HSE06 hybrid DFT run on ScSi2NbO8 (I-4m2) finished: theoretical E_g (direct) = 4.574 eV
DFT (PBEsol) run on NaLiGa2Se4 (C2221) finished: theoretical E_g (direct) = 1.892 eV
DFT (PBEsol) run on ZrHfO4 (zirconium hafnium oxide) (P2_1), on the lattice of ZrTiO4 finished: theoretical E_g (direct) = 4.120 eV
PBE0 run on Ga3AlAs4 (gallium aluminum arsenide) (P3m1) finished: theoretical E_g (direct) = 2.018 eV [experiment: Ga0.75Al0.25As (alloy, F-43m): band gap 1.81 eV (film, 300 K, direct, reflectivity)]
HSE06@PBE run on GaAlN2 (gallium aluminum nitride) (P3m1), +3% shear strain between [0001] and [1-100] finished: theoretical E_g (direct) = 3.829 eV
HSE06@PBE run on Zn2SSe (R3m) finished: theoretical E_g (direct) = 2.348 eV
WC run on ScAl3O6 (R3), -1.5% biaxial strain in the (0001) plane finished: theoretical E_g (direct) = 5.396 eV
GLLB-SC run on dimercury dichloride (I4/mmm), on the lattice of HgBr finished: theoretical E_g (direct) = 4.428 eV
DFT (PBEsol) run on bismuth niobate (Cmmm) finished: theoretical E_g (direct) = 1.392 eV [experiment: BiNbO4 (P-1): band gap 3.36 eV (powder, diffuse reflectance)]
AM05 run on GaAlSb2 (gallium aluminum antimonide) (P-4m2) finished: theoretical E_g (direct) = 0.636 eV
PBEsol0 run on Sc2GaN3 (scandium gallium nitride) (P-3m1), +2.4% biaxial strain in the (0001) plane finished: theoretical E_g (direct) = 3.926 eV
HSE06 hybrid DFT run on Sb2Ge2Se2S3 (P3m1) finished: theoretical E_g (direct) = 0.545 eV